Computed values

With DFT (r2SCAN), we obtain for SrMg6Si4 (space group R-3c, no. 167) a magnetic moment of 0.0 μB/atom.
With hybrid DFT (HSE06), we obtain for SnSe (space group Pmn21, no. 31) a theoretical minimum vertical gap between the valence and conduction bands of 1.49 eV. In experiments on SnSe (Pnma), the smallest direct gap is 1.3 eV (bulk).
With DFT (r2SCAN), we obtain for CuScSe2 (space group C2/m, no. 12) a formation energy from the elements of -1.3 eV per atom.
With an optimally tuned hybrid (PBE-based), we obtain for ThNI (space group P4/nmm, no. 129) a tuned amount of Fock exchange in the short range of 15.5 % and a Wannier function spread (tuning orbital) of 2.36 Å².
Calculations on TlBrO3 (space group R3m, no. 160) with hybrid DFT (HSE06) yield a theoretical minimum vertical gap between the valence and conduction bands of 5.19 eV.
With DD-r2SCANH with spin-orbit coupling, we obtain for Na2HgSiS4 (space group I-4) a theoretical band gap Eg of 4.0 eV.
Calculations on InSnF3 (space group P21/c, no. 14) with hybrid DFT (HSE06) yield a theoretical minimum vertical gap between the valence and conduction bands of 2.68 eV.
Calculations on C15 CaAl2 (space group Fd-3m, no. 227) with DFT (PBEsol) yield a ρ(300 K) of 10 uOhm cm.
Calculations on KLaSe2 (space group I41/amd, no. 141) (temperature: 300) with Boltzmann equation in PET-MAD, on a structure that the potential relaxed and DFT didn't yield an isotropic average of the lattice thermal conductivity κl at 300 K from MLP-based BTE calculations of 2.94 W/mK, a phonon thermal conductivity in the direction of highest conductivity at 300 K from Boltzmann transport calculations with an ML potential of 3.43 W/mK, a lattice thermal conductivity along the least conductive direction at 300 K (BTE, machine-learned potential) of 1.95 W/mK, a ratio of largest to smallest principal lattice thermal conductivity at 300 K from the phonon Boltzmann equation with a machine-learnt potential of 1.76, an isotropic average of κl at 300 K in the absence of isotopic disorder (MLFF-based Boltzmann transport calculation) of 2.98 W/mK and a MLIP-BTE average phonon linewidth normalized by frequency at 300 K of 2.6 %.
Calculations on Al2I3Br3 (space group P31m, no. 157) with hybrid DFT (HSE06) yield a theoretical band gap Eg of 3.0 eV.
Calculations on orthorhombic perovskite BiInO3 (space group Pna21, no. 33) with hybrid DFT (HSE06) yield a volume of 14 Å^3/atom. As measured, BiInO3 (Pna21) has a volume of 13.99 Å³/atom (diffraction).
Calculations on TaMoSe (space group P4/nmm, no. 129) with r2SCAN+rVV10 yield a formation energy from the elements of -0.4 eV per atom.
Calculations on Li4FeAs2 (space group Pma2, no. 28) with DFT (r2SCAN) yield an effective hole mass mh* along the direction of largest mass of 1.29 m_e, a VB1–VB2 splitting at the VBM of 0.31 eV, a minimum interband spacing to the next-higher band over near-edge electron states of 0.00 eV, a minimum VB1–VB2 splitting over states near the VBM of 0.10 eV, an absolute CBM offset between spin channels of 0.00 eV and an energy separation between the VBM and the opposite-spin valence band edge of 0.00 eV.
Calculations on Ag2LuScO4 (space group R-3m, no. 166) with r2SCAN+rVV10 yield a volume of 15 Å^3/atom.
With DFT (r2SCAN), we obtain for CaGeN2 (space group Pna21) an electron density-of-states effective mass of 0.33 m_e, a m*e along the lightest axis of 0.30 m_e, a maximum directional electron effective mass of 0.39 m_e, an energy of the next band above the CBM at the same k-point, relative to the CBM of 1.06 eV, a DOS effective mass md* for holes of 9.52 m_e and a mh* along the lightest direction of 1.81 m_e.
Calculations on α-BiTaO4 with HSE06, on the structure from r2SCAN, of the electrons alone, at long wavelengths yield a birefringence Δn calculated with HSE06 of 0.057 and a HSE06 refractive index of 2.237.
With Pollmann-Büttner model on r2SCAN+rVV10, with the ions' screening, we obtain for cubic perovskite BaZrO3 a direct exciton binding energy including phonon screening of 0.0057 eV and a direct exciton radius including ionic screening of 15.0 Å.
Calculations on CaIn (space group Pm-3m) with DFT (r2SCAN) yield a reflectivity R(λ = 250 nm) of 39 % and a T_vis (daylight, 10 nm thick film) of 39 %.
Calculations on YInO3 (space group P63cm) with hybrid DFT (HSE06) yield a theoretical minimum vertical gap between the valence and conduction bands of 3.87 eV.
Calculations on TiMoB (space group Cmcm, no. 63) with DFT (r2SCAN) yield a crystallographic density Dx of 7.04 g/cm³, a decomposition energy ΔEd (compound minus competing phases) of 3 meV/atom, a cohesive energy (E_coh) of 6.13 eV per atom and an electronic DOS g(EF) of 0.47 per eV per atom.
Calculations on Cs2Hg3PbBi4 (space group P4mm, no. 99) with r2SCAN+rVV10 yield a crystallographic density Dx of 8.56 g/cm³, a cohesive energy (E_coh) of 1.82 eV per atom and an electronic DOS g(EF) of 0.615 per eV per atom.
With PBEsol, fully quasi-harmonic, we obtain for BeSi2As2 (space group I-4m2) a mean linear thermal expansion coefficient at 300 K (full QHA, PBEsol) of 4.0 10⁻⁶/K.
With r2SCAN+rVV10, we obtain for KAgMgTe2 (space group P3m1) a formation energy from the elements of -0.9 eV per atom.
Calculations on α-spodumene (LiAlSi2O6) with DFT (r2SCAN) yield a crystallographic density Dx of 3.18 g/cm³, a decomposition energy ΔEd (compound minus competing phases) of 6 meV/atom and a cohesive energy (E_coh) of 6.17 eV per atom. Measurements on it find a density of 3.18 g/cm³ (spodumene, natural gem).
With DD-r2SCANH with spin-orbit coupling, we obtain for Cs2MoO2F4 (space group Cm, no. 8) a DD-r2SCANH minimum direct gap minus fundamental gap of 0.03 eV.
With at 0 K, r2SCAN, we obtain for LiZnP (space group F-43m, no. 216) a largest clamped electro-optic coefficient of 4.39 pm/V, a largest n³r at constant strain of 114.0 pm/V and a maximum clamped electro-optic figure of merit n³r/ε (ε along the field) of 8.01 pm/V.
With DFT (r2SCAN), we obtain for MgHfWO6 (space group P312, no. 149) a formation energy from the elements of -2.9 eV per atom.
Calculations on Li2MgSiO4 (space group P21/c, no. 14) with DFT (r2SCAN) yield an electronic contribution to the dielectric constant from r2SCAN of 2.55.
With r2SCAN+U, we obtain for Li2Ni3O5 (space group C2/m, no. 12) (remark: the magnetic order is undecided) a magnetic moment of 0.4 μB/atom.
Calculations on ScMgPd (space group P-62m, no. 189) with r2SCAN with the coupling to phonons yield a Sommerfeld constant γ from r2SCAN of 10.47 mJ/(mol K²).
Calculations on LiBaAuBiP (space group P4/nmm) with DFT (r2SCAN) yield a formation energy from the elements of -0.8 eV per atom.
With hybrid DFT (HSE06), we obtain for RbLiSO4 (space group I-4, no. 82) a theoretical minimum vertical gap between the valence and conduction bands of 6.89 eV, a crystallographic density Dx of 2.63 g/cm³ and a decomposition energy ΔEd (compound minus competing phases) of 28 meV/atom.